Calculated properties

compound, symmetry, measured, functional, remark, magnetic moment [μB/atom]
Zr3Al, Pm-3m, -, rev-vdW-DF2, -, 0.00
thiospinel CuV2S4, -, -, revPBE+D3, in its own antiferromagnetic order, 0.00
GdB6 (gadolinium hexaboride), Pm-3m, -, rev-vdW-DF2, in its own antiferromagnetic order, 0.00
BaFeF4, Cmc2_1, -, DFT (LDA), in its own antiferromagnetic order, 0.00
Heusler Pd2HfGa, -, -, vdW-DF2, -, 0.00
BaFe2Se3, Pnma, -, DFT (PBEsol), in its own antiferromagnetic order, 0.00
CoTa2O6, P42/mnm, -, DFT (r2SCAN), in its own antiferromagnetic order, 0.00
paramelaconite (Cu4O3), -, -, revPBE+D3, in its own antiferromagnetic order, 0.00
marcasite chromium diantimonide, -, CrSb2 (I4/mcm): saturation moment per atom 0.4 μB (saturation moment), DFT (r2SCAN), in its own antiferromagnetic order, 0.00
Y3Fe5O12 (YIG), Ia-3d, "saturation moment per atom 0.248 μB (garnet, magnetisation versus temperature)", HSEsol, -, 0.25
Cr3C2, Pnma, -, PBE0, in its own antiferromagnetic order, 0.00
tetragonal potassium copper fluoride, I4/mcm, -, PBE0, in its own antiferromagnetic order, 0.00
zircon-type europium orthovanadate, -, -, optB86b-vdW, -, 1.00
CuAl2-type Zr2Ni, -, -, LAK, -, 0.00
spinel MnFe2O4, Fd-3m, saturation moment per atom 0.714 μB (extrapolated to 0 K), r2SCAN+D3, D3 may have made this false, 0.71
B2 RuGa, Pm-3m, -, MS2, -, 0.00